When Sr2ZnO3 in C2/c, monoclinic is calculated with PET-OMat-S (machine-learned potential), the volume per atom is 15.7 Å³ per atom.
We ran r2SCAN+rVV10 on a neutral Fe monovacancy (V_Fe) in FeRh2Pt in P4/mmm, tetragonal (32-atom supercell) and found that its DOS within ~0.4 eV of EF is 0.794 states/eV per atom, its spin polarization near EF is -0.94 %, its cell spin magnetic moment is 29.94 μ_B and its max. atomic spin moment ms is 3.479 μ_B.
We ran r²SCAN on a Nb-for-Zr substitution (Nb_Zr) in HfZrAsP in P6_3mc, hexagonal (substitution level 1/8) and found that its DOS within ~0.4 eV of EF is 0.270 states/eV per atom.
We ran r²SCAN on the (10-10) surface plane of Ta2Nb in P-3m1, trigonal (4.0 Å thick film) and found that its freestanding-film absorptance A(589 nm) is 15.78 % and its freestanding-film absorptance A(193 nm) is 7.281 %.
We ran GGA-PBEsol on the (0 1 0) surface plane of MnFe5Al6 in Cmmm, orthorhombic (12.1 Å thick film) and found that its net magnetization is 0.53 Bohr magnetons per atom.
In the lab, Lu2O3 (Ia-3) shows a bulk modulus of 144 GPa (powder, equation of state). When hexagonal lutetia is calculated with HSE, the B0 is 162 GPa.
We ran r²SCAN on Zn2SnSiP4 in C2, monoclinic and found that its average electron effective mass is 0.40 mₑ.
When a neutral Sc vacancy (next to 6 S) in Sc4SbS3 in P63/mmc (48-atom cell) is calculated with r²SCAN, the mean outward NN displacement Δr around the defect is 0.029 Å and the greatest distance moved by any host atom is 0.082 Å.
We ran PET-OMat-S (machine-learned potential) on ScHfAu4 in C2/m, monoclinic and found that its volume per atom is 18.7 Å³ per atom.
Experimentally, undoped SiO2 (phase not stated) has a band gap of 9.0 eV (300 K). When Fe substituting for Si (site 2 of 2) in SiO2 in Ibam (1 in 12) is calculated with r2SCAN+rVV10 (remark: doubtful), the computed largest energy gap near the Fermi level is 2.256 eV.
We ran BEEF-vdW on Ta3CuAu2Zn6 in Cmmm, orthorhombic and found that its DOS within ~0.4 eV of EF is 0.389 states/eV per atom and its ΔE_mix vs. P4/mmm TaCuZn2 and P4/mmm TaAuZn2 is -5.651 meV per atom.
When an As-for-Sb substitution (As_Sb) in Au3Sb2 in R-3m, rhombohedral (substitution level 1/14) is calculated with r²SCAN, the DOS within ~0.4 eV of EF is 0.425 states/eV per atom.
When a 2D sheet of niobium oxide dibromide in P-1, triclinic (2 ML) is calculated with HSE12s, the computed Eg is 1.82 eV.
When a neutral Sr monovacancy (V_Sr) (site 2 of 4) in Sr10Bi4O3 in I4/mmm, tetragonal (34-atom supercell) is calculated with HSE12s (remark: doubtful), the DOS within ~0.4 eV of EF is 0.277 states/eV per atom.
When a Sb-for-Al substitution (Sb_Al) (12-fold site) in ε-Fe5Al8 (substitution level 1/16) is calculated with GGA-PBEsol, the unit-cell edge length a is 8.779 Å, the average distance from the dopant site to its 12 nearest neighbors is 2.698 Å and the change in average atomic volume is 1.881 %.
We ran HSE on neutral Mn on the Sr site (Mn_Sr) in SrB2MnO6 in R-3, rhombohedral (40-atom supercell) and found that its computed largest energy gap near the Fermi level is 3.217 eV, its computed HOMO-LUMO gap is 3.217 eV, its cell spin magnetic moment is 17 μ_B and its max. atomic spin moment ms is 4.662 μ_B.
When the (1 1 0) surface plane of RhAu4 in I4/m, tetragonal (13.5 Å thick film) is calculated with PET-OMat-S (machine-learned potential), the E_surf is 1.03 J/m2.
We ran r2SCAN+D3(BJ) on the (0 1 0) surface plane of Cd2OS in Cm, monoclinic (7.7 Å thick film) and found that its electron affinity χ is 4.52 eV.
When a Sc-for-Cd substitution (Sc_Cd) in tetragonal copper cadmium germanium selenide (substitution level 1/5) is calculated with GGA-PBEsol (remark: doubtful: the moment doesn't fit the electron count, so bands are partly filled on this k-mesh), the cell spin magnetic moment is 0.630 μ_B and the max. atomic spin moment ms is 0.165 μ_B.
We ran r²SCAN on the (110) surface of RuB in I41md (4.0 Å film) and found that its E_vac − E_VBM is 4.95 eV.
We ran r²SCAN on Zr3SiGe2 in C2/c, monoclinic and found that its volume per atom is 18.4 Å³ per atom.
When the (1 0 1) surface plane of TiNb4Ge3 in I4/mcm, tetragonal (9.0 Å thick film) is calculated with GGA-PBEsol, the E_surf is 2.09 J/m2.
When the (0 1 0) surface plane of strontium orthogermanate in P2_1/m, monoclinic (14.6 Å thick film) is calculated with GGA-PBEsol, the E_surf is 0.55 J/m2.
We ran EV93 on Pd substituting for Fe (next to 2 Fe and 6 Si) in Fe2Si in P-3m1 (1 in 24) and found that its DOS within ~0.4 eV of EF is 0.587 states/eV per atom, its spin polarization near EF is 27.83 %, its cell spin magnetic moment is 26.29 μ_B and its max. atomic spin moment ms is 2.677 μ_B.